GeTiN2 in R-3m, at 15 GPa by GGA-PBEsol → a-axis length 2.848 Å, c-axis length 15.58 Å, crystal density 6.762 g cm⁻³, mean nearest-neighbour (NN) spacing 2.069 Å, average Ge-site bond length (6 nearest neighbors) 2.043 Å
Pb2NbTiO6 in Pmm2 by MACE-MPA-0 (machine-learned potential) → mean atomic volume 13.7 Å³/atom
Ba3SnI8 in P3m1 by r²SCAN (remark: doubtful: it includes the strain energy of another functional's geometry) → formation energy -1.78 eV per atom
Co2NiAl6 in P-3m1, on the lattice of Co2NiSi6 by GGA-PBEsol → theoretical band gap 0.00 eV
anatase titania in I41/amd, +3% biaxial strain in the (100) plane by r²SCAN → energy difference ΔE with respect to the unstrained lattice 17.21 meV/atom, half-trace of the in-plane stress tensor (compression negative) 7.507 GPa
Co3NiSi8 in Pm-3m, at 8 GPa by AM05 → density of states within about 0.4 eV of the Fermi energy 0.278 states/eV per atom
paraelectric antimony sulfide iodide, -1.2% uniaxial strain along [010] by r2SCAN+D3(BJ) → a-axis length 8.660 Å, lattice parameter b 4.032 Å, c-axis length 10.30 Å, crystal density 5.183 g cm⁻³, mean nearest-neighbour (NN) spacing 2.689 Å, distance from sulfur to the closest atom in its first coordination shell 2.482 Å; vs lab value: SbSI (Pnma): a = 8.52, b = 4.1, c = 10.13 Å (diffraction, on the paper's own axes); unstrained SbSI (Pnma): density 5.33 g/cm³ (308 K, X-ray)
ScInN2 in P4/mmm, -3% uniaxial strain along [110] by r²SCAN → mean atomic volume 12.0 Å³/atom
tungstic oxide (WO3) in P4/nmm by WC (remark: doubtful) → directionally averaged hole effective mass (harmonic mean) 1.681 mₑ
CaBiS2F in P4/nmm by PBE+D3(BJ) → mean atomic volume 21.2 Å³/atom
Hg4SSe3 in Cm by LDA → wavenumber of the lowest-lying optical phonon at the Brillouin zone centre (negative if imaginary) 19.10 1/cm
V2SeO6 in P42/mnm by PBE+U → maximum atom-resolved spin moment 1.080 μB